Calculated properties

PBE+D3(BJ) run on trigonal Se, ε_[11-20] = -0.8%, uniaxial finished: strain averaged over the two transverse directions = 0.182 %
PBE+D3(BJ) run on 2H-WSe2 in P63/mmc, +3% biaxial strain in the (0001) plane (remark: doubtful) finished: static dielectric constant = 13.6 [lab value: unstrained WSe2 (P63/mmc): static permittivity 9 (along c)]
PET-OMat-S (machine-learned potential) run on monoclinic GeO3Zn in C2/c, no. 15, ε_[001] = +3.6%, uniaxial finished: mean atomic volume = 14.0 A^3/atom
GGA-PBEsol run on tetragonal Ca3In2N2Zr3 in P-4m2, no. 115, constrained to the Sr3Zr3In2N2 lattice finished: calculated band-gap energy = 0.00 eV
GGA-PBE run on cubic AlGaO3 in Pm-3m, no. 221 finished: mean atomic volume = 9.9 A^3/atom
GGA-PBEsol run on orthorhombic Na2O2Pt in Immm, no. 71, +1.2% isotropic strain within the (001) plane (remark: doubtful) finished: m_h* (harmonic average over directions) = 2.376 m₀
GGA-PBE run on trigonal Co8IrRh in P3m1, no. 156, -0.75% isotropic strain within the (0001) plane finished: strain component in the direction normal to (0001) = 0.437 %
PET-OMAD-S (machine-learned potential) run on monoclinic NbO7ScY2 in Cm, no. 8, -1.2% isotropic strain within the (010) plane finished: mean atomic volume = 15.4 A^3/atom
GGA-PBEsol run on AuAg2Cu2In7 in P2, -3% biaxial strain in the (001) plane finished: mean atomic volume = 19.4 A^3/atom
WC run on tetragonal BiO2Tb2 in I4/mmm, no. 139, -1.5% isotropic strain within the (100) plane finished: total magnetic moment per atom = 2.38 Bohr magnetons per atom
DFT-LDA run on rhombohedral Al2O6SrZr in R32, no. 155 finished: mean atomic volume = 9.9 A^3/atom
GFN1-xTB (tight binding) run on tetragonal ordered Ge0.2Si0.8C in I-4m2, no. 119 finished: single-crystal elastic constant C33 = 319.5 GPa, single-crystal elastic constant C44 = 167.4 GPa
GGA-PBEsol run on orthorhombic HfSi2Ta in Pmmn, no. 59 finished: calculated density = 10.54 g/cm3, average nearest-neighbor distance = 2.622 Å, cell length a = 3.681 Å, b-axis length = 7.494 Å, c-axis lattice parameter = 4.749 Å, Ta-site bond length averaged over the 12 nearest neighbours = 2.887 Å
r²SCAN run on β-N4Sn3, -3% isotropic strain within the (0001) plane finished: strain component in the direction normal to (0001) = 1.914 %
MACE-MPA-0 (machine-learned potential) run on cubic perovskite CsF3Pb finished: mean atomic volume = 23.7 A^3/atom [lab value: volume 22.12 Å³/atom (diffraction)]
r²SCAN run on trigonal Hf2InS3 in P-3m1, no. 164 finished: near-Fermi-level density of states (DOS, window half-width ≈ 0.2 eV) = 0.423 states/eV per atom